Computed values

We ran PET-OMAD-S (machine-learned potential) on Y2VIr3 (space group R-3m) and found that its volume is 17.3 Å³ per atom.
We ran r²SCAN on ScGaAl8N10 (space group C2/m) and found that its volume is 8.7 Å³ per atom.
We ran r²SCAN on Na2AgAuPb2Se4 (space group P-1) and found that its volume is 27.5 Å³ per atom.
We ran SOGGA on orthorhombic Cd₂SnCaO₄ (space group Pmm2, no. 25) (remark: doubtful: it relaxed to a cell whose proportions differ from the given one's by over 8%) and found that its volume is 17.2 Å³ per atom.
We ran GGA-PBEsol on tetragonal Al₂InTi₃ (space group P4/mmm, no. 123) and found that its volume is 16.6 Å³ per atom.
When SrNbO3 (Pnma) is measured, the volume is 13.07 Å³/atom (diffraction). When SrNbO3 (space group I4/mcm) is calculated with MACE-MPA-0 (machine-learned potential), the volume is 13.4 Å³ per atom.
When orthorhombic SnGe₂ (space group Imma, no. 74) is calculated with MACE-MPA-0 (machine-learned potential), the volume is 27.0 Å³ per atom.
When orthorhombic Bi₂SSe₂ (space group Pnma, no. 62) is calculated with HSE, the volume is 28.1 Å³ per atom.
When orthorhombic Ni₃Ti₂Si₄ (space group Cmce, no. 64) is calculated with GGA-PBEsol, the volume is 12.3 Å³ per atom.
We ran GGA-PBEsol on monoclinic GaTi₃C (space group C2/m, no. 12) and found that its volume is 13.9 Å³ per atom.
As measured, HPbOI (Pnma) has a volume of 21.56 Å³/atom (diffraction). When monoclinic HPbOI (space group C2/m, no. 12) is calculated with LDA, the volume is 20.3 Å³ per atom.
When monoclinic HgCd₂SSeTe (space group C2, no. 5) is calculated with PET-OMat-S (machine-learned potential), the volume is 30.9 Å³ per atom.